Calculated properties

[r²SCAN+rVV10] MnGe2Se4 (space group R-3m, No. 166): D_calc = 5.62 g/cm3, energy above the convex hull of competing phases = 32 meV/atom, cohesive energy E_c = 3.63 eV per atom, density of states at the Fermi level = 0.26 per eV per atom
[DFT-r2SCAN] Co2Ga3 (space group P-3m1), (01-12) surface: specific surface energy = 1.56 J m⁻²
[DFT-r2SCAN] ScNi4As2 (space group P42/mnm, No. 136): ΔE_f = -0.61 eV per atom
[r²SCAN+U+rVV10] Li7W5O16 (space group P1, No. 1): theoretical E_g = 1.67 eV
[DFT-r2SCAN] Mg7Pt2Au2 (space group Imm2, No. 44): ΔE_f = -0.64 eV per atom
[DFT-r2SCAN] Fe3Al2Sn4 (space group Cmcm): largest atomic magnetic moment = 2.24 μ_B, magnetic polarization J = 0.00 T, magnitude of the spin polarization at the Fermi level = 0.00 %, energy of the lowest non-ferromagnetic order relative to the ferromagnetic state = -76 meV per magnetic atom
[r²SCAN+rVV10] Cr3SeI4Cl3 (space group P3m1): G = 11 GPa, Young's modulus = 29 GPa
[DFT-r2SCAN] CaCo3Si2 (space group Imma, No. 74): B_0 = 144 GPa
[PBEsol+DMFT at 600 K, paramagnetic] Ge2VO6 (space group C2/c): highest DMFT-calculated instantaneous local moment along the quantization axis = 1.52 μ_B, max. long-lived local moment m_z (DMFT, PM phase) = 0.99 μ_B, paramagnetic bandgap E_g calculated with DMFT = 0.46 eV
[DFT-r2SCAN] Sr2SnO4 (space group Cmce, No. 64): total magnetic moment per atom = 0.00 μB per atom
[derived from diffusion Monte Carlo on cohesion (with LDA's fixed nodes) and from the RPA on formation and cohesion (on r²SCAN's orbitals)] sodalite-type Ca4Al6O13: RPA underbinding in the cohesive energy = 0.32 eV per atom
[DFT-r2SCAN] TiWP2 (space group Imm2, No. 44): average discharge voltage to a 0.05 V cutoff vs. Li metal = 0.63 V, lithium storage capacity with a lower cutoff voltage of 0.05 V = 445 mAh/g, volume expansion on discharge to 0.05 V vs. Li metal = 123 %
[r²SCAN+rVV10] Nd2Ti3O8Br2 (space group Pbcn, No. 60): G = 51 GPa, Young's modulus = 130 GPa
[DFT-r2SCAN] Ba3Rh (space group Immm): ΔE_f = -0.20 eV per atom
[DFT-HSE06] CoCrO4 (space group Cmcm, No. 63): Young's modulus calculated with HSE06 = 112 GPa, modulus of rigidity from HSE06 = 44 GPa, bulk modulus K at the HSE06 level = 76 GPa, specific stiffness (E/ρ) = 27.8 GPa cm³/g
[DFT-r2SCAN] MnFe6Co5 (space group Cmmm, No. 65): ΔE_f = -0.14 eV per atom
[DFT-r2SCAN] half-Heusler FeTiTe, (100)-oriented surface, non-spin-polarized: specific surface energy = 1.94 J m⁻²
[DFT-r2SCAN] PrMnO4 (space group I41/amd): G = 38 GPa, Young's modulus = 103 GPa
[DFT-r2SCAN] Sc3Sn (space group P63/mmc, No. 194), (10-13)-oriented surface: specific surface energy = 1.28 J m⁻²
[DFT-r2SCAN] orthorhombic perovskite SrTcO3 (space group Pnma, No. 62): G = 80 GPa, Young's modulus = 210 GPa
[PBEsol+DMFT at 600 K with a fixed double counting, paramagnetic] Ti4CuN2 (space group Cmcm, No. 63): energy gap from paramagnetic DMFT = 0.0 eV, mass renormalisation factor within DMFT = 1.16, electronic specific heat coefficient γ per formula unit from dynamical mean-field theory = 10.4 mJ/(mol K²), highest DMFT-calculated instantaneous local moment along the quantization axis = 1.59 μ_B, max. long-lived local moment m_z (DMFT, PM phase) = 0.11 μ_B
[DFT-HSE06] CaLaCoNbO6 (space group Pc): theoretical E_g = 3.78 eV
[DFT-r2SCAN] TaMn2 (space group P63/mmc, No. 194): cell volume per atom = 14.2 Å³/atom [measured: volume 13.26 Å³/atom (diffraction)]
[r²SCAN+DMFT at 600 K with a fixed double counting] Fe3GaAl2 (space group Pmmm, No. 47): spectral weight on magnetic ions normalised to the total at the poorer edge of the DMFT energy gap, assigned 0 if there is no gap or a broad band sets it = 0.00 %
[r²SCAN+rVV10] SbAsS3 (space group Pnma, No. 62), (103)-oriented surface: specific surface energy = 0.24 J m⁻²
[DFT-PBEsol] ScNi2Si3 (space group I4/mmm): theoretical E_g = 0.00 eV
[DFT-HSE06] ZrTe5 (space group Cmcm, No. 63): theoretical E_g = 0.00 eV [measured: band gap 0.01 eV (orthorhombic Cmcm, single crystal, 2 K, magneto-optical transmission)]
[DFT-r2SCAN] Li2Cd3O4 (space group C2/m): ΔE_f = -1.46 eV per atom
[G₀W₀@HSE06] BiInS3 (space group P21/m, No. 11): smallest direct quasiparticle gap from G0W0 on top of HSE06 = 2.37 eV, minimum direct gap minus fundamental gap (G0W0 on HSE06) = 0.20 eV [measured: BiInS3 (Pnma): band gap 1.3 eV (film, 500 nm, optical absorption)]
[DFT-r2SCAN] ZnMnTi2O6 (space group R3, No. 146), (0001)-oriented surface: specific surface energy = 0.81 J m⁻²
[DFT-r2SCAN] FeCo4In5 (space group P4/mmm, No. 123): B_0 = 102 GPa
[DFT-r2SCAN] Ba2O(SO4) (space group C2/m): D_calc = 4.54 g/cm3, energy above the convex hull of competing phases = 28 meV/atom, cohesive energy E_c = 5.16 eV per atom